First-principles data

1. Cu2NiTi3S8 (R-3m), +1.6% biaxial strain parallel to (0001): PBE cell volume per atom 18.0 Å³/atom
2. zincite (ZnO), +1.5% biaxial strain parallel to (0001): PET-MAD-S 1.6 (machine-learned potential) cell volume per atom 12.0 Å³/atom [expt.: unstrained ZnO (P63mc): volume = 11.80 Å³/atom (diffraction)]
3. Mo2S2SeTe (P3m1), +1% uniaxial deformation along [0001]: PET-MAD-S 1.6+D3(BJ) (machine-learned potential) cell volume per atom 20.3 Å³/atom
4. In5Al2PAs6 (Imm2): PBE cell volume per atom 27.5 Å³/atom
5. Mg2CdZn2O5 (R3m): PBEsol cell volume per atom 12.6 Å³/atom
6. MnTiO3 (R3c), -1.5% biaxial strain parallel to (0001): r²SCAN cell volume per atom 10.5 Å³/atom [expt.: unstrained MnTiO3 (R-3): volume = 10.89 Å³/atom (diffraction)]
7. YSi3 (Pm-3m), under 10 GPa: r2SCAN+SOC cell volume per atom 16.0 Å³/atom
8. Ba3TiO5 (I4/mcm): rigid-ion Morse (force field) cell volume per atom 18.0 Å³/atom